{"compound": "CoNi", "space_group": "No. 62", "lab value": "CoNi (alloy, Fm-3m): ordered moment 1.8 μB (for Co, neutron diffuse scattering)", "method": "AM05", "DOS within ~0.2 eV of EF [states/eV per atom]": 1.046, "spin polarisation near the Fermi level [%]": -71.40, "largest local spin magnetic moment μ_spin [Bohr magnetons]": 1.690}